1. KClF4 (I4/mcm): HSE06 hybrid DFT volume 17 Å³ per atom
2. hexagonal Bi2Ge3O9 (P6_3/m, hexagonal): r2SCAN meta-GGA volume 15 Å³ per atom [measured: volume = 14.86 Å³/atom (diffraction)]
3. monoclinic Ca7Hg5O6Br12 (Pm, monoclinic): r2SCAN meta-GGA volume 25 Å³ per atom
4. rhombohedral MgAuO2 (R-3m, rhombohedral): r2SCAN meta-GGA volume 12 Å³ per atom
5. Be(OH)2 (P-3m1): r2SCAN+rVV10 volume 6 Å³ per atom [measured: Be(OH)2 (P212121): volume = 7.39 Å³/atom (245 K, diffraction)]
6. γ-Na2BeF4: r2SCAN+rVV10 volume 12 Å³ per atom [measured: volume = 12.49 Å³/atom (diffraction)]
7. PdAs (P63/mmc): r2SCAN meta-GGA volume 17 Å³ per atom
8. cubic Zr7ZnP8 (Fm-3m, cubic): r2SCAN meta-GGA volume 18 Å³ per atom
9. orthorhombic PbSiTe3 (Cmc2_1, orthorhombic): r2SCAN+rVV10 volume 36 Å³ per atom
10. trigonal Li2ThP2 (P-3m1, trigonal): r2SCAN+rVV10 volume 21 Å³ per atom
11. orthorhombic Ba3TiO5 (Amm2, orthorhombic): r2SCAN meta-GGA volume 17 Å³ per atom
12. cubic CaIrB (P2_13, cubic): r2SCAN meta-GGA volume 16 Å³ per atom
13. hexagonal ScCuGe (P-62m, hexagonal): r2SCAN+rVV10 volume 16 Å³ per atom
14. stannite Cu2MgSnSe4: r2SCAN+rVV10 volume 24 Å³ per atom
15. orthorhombic CaMg4Hg (Cmcm, orthorhombic): r2SCAN meta-GGA volume 25 Å³ per atom
16. tetragonal TiCuGeAs (P4/nmm, tetragonal): r2SCAN meta-GGA volume 15 Å³ per atom
17. orthorhombic LuMnC2 (Pnma, orthorhombic): r2SCAN meta-GGA volume 11 Å³ per atom
18. Sr2C6P (P-3m1): r2SCAN+rVV10 volume 15 Å³ per atom
19. Li2PbTeO6 (R3): r2SCAN meta-GGA volume 11 Å³ per atom
20. rhombohedral Ag3SbSe3 (R3c, rhombohedral): r2SCAN+rVV10 volume 24 Å³ per atom
21. orthorhombic LaPSeS3 (Pnnm, orthorhombic): r2SCAN+rVV10 volume 25 Å³ per atom
22. tetragonal NaMg2RhPd2 (P4/mmm, tetragonal): DFT (PBEsol) volume 16 Å³ per atom
23. rhombohedral Zr3Al2C4 (R-3m, rhombohedral): DFT (PBE) volume 12 Å³ per atom
24. hexagonal KHgSn (P6_3/mmc, hexagonal): r2SCAN+rVV10 volume 33 Å³ per atom
25. BeCH4Br2 (Aem2): r2SCAN+D3 volume 16 Å³ per atom
26. PbZnF6 (R-3): r2SCAN meta-GGA volume 14 Å³ per atom [measured: volume = 13.86 Å³/atom (diffraction)]
27. tetragonal Cs2MgSiO4 (I-4, tetragonal): r2SCAN meta-GGA volume 17 Å³ per atom
28. rhombohedral LuAuS2 (R-3m, rhombohedral): r2SCAN+rVV10 volume 25 Å³ per atom
29. CaPb2S3 (P-3m1): r2SCAN meta-GGA volume 26 Å³ per atom
30. orthorhombic BaBiO2I (Cmcm, orthorhombic): r2SCAN+rVV10 volume 25 Å³ per atom [measured: volume = 24.69 Å³/atom (diffraction)]
31. hexagonal NaHgBS3 (P-6c2, hexagonal): r2SCAN+rVV10 volume 22 Å³ per atom
32. orthorhombic OsSb2 (Pnnm, orthorhombic), spin polarisation off: r2SCAN+rVV10 volume 21 Å³ per atom [measured: OsSb2 (Pnnm): volume = 21.24 Å³/atom (298 K, diffraction)]